DFT results

ScInN2 in R-3m / DFT (LDA) / c13 113.2 GPa / c33 378.5 GPa / c44 91.03 GPa / ν_VRH 0.266 / polycrystalline P-wave velocity 7.362 km/s / v_t (polycrystal) 4.155 km/s
rhombohedral silver indium selenide in R-3m, no. 166 / DFT-PBEsol / c13 58.73 GPa / c33 99.48 GPa / c44 12.98 GPa / ν_VRH 0.380 / polycrystalline P-wave velocity 3.712 km/s / v_t (polycrystal) 1.634 km/s; vs experiment: AgInSe2 (I-42d): longitudinal speed of sound = 3.3 km/s (by ultrasonic resonance interference, on a polycrystal); AgInSe2 (tetragonal chalcopyrite, I-42d): transverse speed of sound = 1.515 km/s (ceramic, ultrasonic resonance interference)
TiSi3C4 in P-4m2 / GFN1-xTB (tight binding) / c13 133.3 GPa / c33 259.0 GPa / c44 83.75 GPa / ν_VRH 0.299 / polycrystalline P-wave velocity 9.513 km/s / v_t (polycrystal) 5.092 km/s
rhombohedral calcium cyanamide in R-3m, no. 166, -0.8% biaxial strain in the (0001) plane / DFT-PBEsol / c13 59.73 GPa / c33 222.5 GPa / c44 6.17 GPa / energy relative to the unstrained structure 0.760 meV atom⁻¹ / average in-plane stress (tensile positive) -0.909 GPa / ν_VRH 0.386
tetragonal rutile tin dioxide, -0.8% biaxial strain in the (001) plane / DFT-PBEsol / c13 151.9 GPa / c33 403.9 GPa / c44 92.07 GPa / energy relative to the unstrained structure 1.557 meV atom⁻¹ / average in-plane stress (tensile positive) -2.369 GPa / ν_VRH 0.310; vs experiment: unstrained SnO2 (P42/mnm): C33 = 449.6 GPa (single crystal), Poisson's ratio = 0.29 (single crystal, Voigt-Reuss-Hill average of ultrasonic elastic constants); unstrained SnO2 (cassiterite (rutile structure), P42/mnm): C13 = 155.5 GPa (298 K), C44 = 103.1 GPa (298 K)
tetragonal PbTiO3 in P4mm, -1% biaxial strain in the (001) plane / DFT-PBEsol / c13 70.68 GPa / c33 40.69 GPa / c44 51.74 GPa / energy relative to the unstrained structure 0.689 meV atom⁻¹ / average in-plane stress (tensile positive) -0.893 GPa / ν_VRH 0.262; vs experiment: unstrained PbTiO3 (P4mm): C13 = 77 GPa (single crystal, Brillouin scattering), C44 = 65.1 GPa (Brillouin scattering); unstrained PbTiO3 (perovskite, P4mm): Poisson's ratio = 0.2 (ceramic, approximate); unstrained PbTiO3 (tetragonal, P4mm): C33 = 66 GPa
hexagonal close-packed strontium / DFT-PBEsol / c13 4.39 GPa / c33 26.54 GPa / c44 6.25 GPa / ν_VRH 0.268 / polycrystalline P-wave velocity 2.735 km/s / v_t (polycrystal) 1.539 km/s; vs experiment: Sr (Fm-3m): longitudinal speed of sound = 2.7 km/s, transverse speed of sound = 1.45 km/s; Sr (fcc, Fm-3m): Poisson's ratio = 0.28 (polycrystal, derived from measured elastic moduli)
IrRhAg2 in P3m1 / DFT-r2SCAN / c13 105.3 GPa / c33 265.2 GPa / c44 39.17 GPa / orientationally averaged unscreened plasma frequency 5.827 eV / intraband plasma energy for polarisation parallel to the basal plane 6.265 eV / Drude ħω_p (c-axis component) 4.834 eV
GaB2N2P in I-4m2, +2.4% biaxial strain in the (001) plane / DFT-PBEsol / c13 121.9 GPa / c33 363.6 GPa / c44 174.6 GPa / energy relative to the unstrained structure 12.87 meV atom⁻¹ / average in-plane stress (tensile positive) 8.787 GPa / ν_VRH 0.183
TaRhCo2 in P4/mmm / DFT-PBEsol / c13 197.8 GPa / c33 415.4 GPa / c44 195.0 GPa / ν_VRH 0.268 / polycrystalline P-wave velocity 6.010 km/s / v_t (polycrystal) 3.381 km/s
tetragonal TiTaW2 in P4mm, no. 99 / DFT-PBEsol / c13 165.1 GPa / c33 291.1 GPa / c44 71.28 GPa / orientationally averaged unscreened plasma frequency 6.758 eV / intraband plasma energy for polarisation parallel to the basal plane 7.138 eV / Drude ħω_p (c-axis component) 5.927 eV
BeZnS2 in P3m1 / DFT-PBEsol / c13 45.80 GPa / c33 190.8 GPa / c44 37.86 GPa / ν_VRH 0.278 / polycrystalline P-wave velocity 6.475 km/s / v_t (polycrystal) 3.589 km/s
BeCdSSe in P3m1 / DFT-PBEsol / c13 42.44 GPa / c33 160.7 GPa / c44 23.42 GPa / ν_VRH 0.322 / polycrystalline P-wave velocity 4.528 km/s / v_t (polycrystal) 2.320 km/s
tetragonal titanium hydride in I4/mmm, no. 139, on the lattice of HfH2 / DFT (LDA) / c13 29.57 GPa / c33 113.8 GPa / c44 33.20 GPa / ν_VRH 0.244 / polycrystalline P-wave velocity 5.922 km/s / v_t (polycrystal) 3.445 km/s
tetragonal MgPb2S2Se in I4/mmm, no. 139 / DFT-PBEsol / c13 21.66 GPa / c33 121.8 GPa / c44 5.86 GPa / ν_VRH 0.338
CuAu-ordered Ga2PAs in P-4m2 / DFT-PBEsol / c13 55.12 GPa / c33 122.1 GPa / c44 60.48 GPa / ν_VRH 0.244 / calculated Vickers hardness (empirical relation) 7.223 GPa / polycrystalline P-wave velocity 5.441 km/s
TaMoC2 in P-6m2 / DFT-r2SCAN / c13 150.6 GPa / c33 834.2 GPa / c44 159.9 GPa / orientationally averaged unscreened plasma frequency 4.515 eV / intraband plasma energy for polarisation parallel to the basal plane 5.195 eV / Drude ħω_p (c-axis component) 2.679 eV
hexagonal niobium arsenide in P63/mmc, no. 194 / DFT-r2SCAN / c13 138.7 GPa / c33 251.1 GPa / c44 96.88 GPa / orientationally averaged unscreened plasma frequency 2.483 eV / intraband plasma energy for polarisation parallel to the basal plane 2.543 eV / Drude ħω_p (c-axis component) 2.356 eV
rhombohedral zinc silicon nitride in R3m, no. 160, -0.75% biaxial strain in the (0001) plane / PBE+D3(BJ) / c13 95.69 GPa / c33 380.8 GPa / c44 73.65 GPa / energy relative to the unstrained structure 1.514 meV atom⁻¹ / average in-plane stress (tensile positive) -3.024 GPa / ν_VRH 0.287
NbMo2Al in P4/mmm / DFT-PBEsol / c13 147.2 GPa / c33 383.4 GPa / c44 67.18 GPa / orientationally averaged unscreened plasma frequency 4.825 eV / intraband plasma energy for polarisation parallel to the basal plane 3.571 eV / Drude ħω_p (c-axis component) 6.657 eV
tetragonal AgPN2 in I-42d, no. 122 / DFT-PBEsol / c13 165.8 GPa / c33 274.1 GPa / c44 105.1 GPa / ν_VRH 0.317 / polycrystalline P-wave velocity 6.994 km/s / v_t (polycrystal) 3.621 km/s
trigonal AgAuSn2 in P-3m1, no. 164 / DFT-PBEsol / c13 54.70 GPa / c33 143.7 GPa / c44 30.04 GPa / orientationally averaged unscreened plasma frequency 7.221 eV / intraband plasma energy for polarisation parallel to the basal plane 7.690 eV / Drude ħω_p (c-axis component) 6.177 eV
tetragonal TiTaRe2 in P4mm, no. 99 / DFT-PBEsol / c13 191.6 GPa / c33 369.8 GPa / c44 122.2 GPa / orientationally averaged unscreened plasma frequency 5.856 eV / intraband plasma energy for polarisation parallel to the basal plane 6.023 eV / Drude ħω_p (c-axis component) 5.508 eV
rhombohedral MoGeC2 in R3m, no. 160 / DFT-PBEsol / c13 106.8 GPa / c33 402.9 GPa / c44 58.84 GPa / orientationally averaged unscreened plasma frequency 3.153 eV / intraband plasma energy for polarisation parallel to the basal plane 3.586 eV / Drude ħω_p (c-axis component) 2.024 eV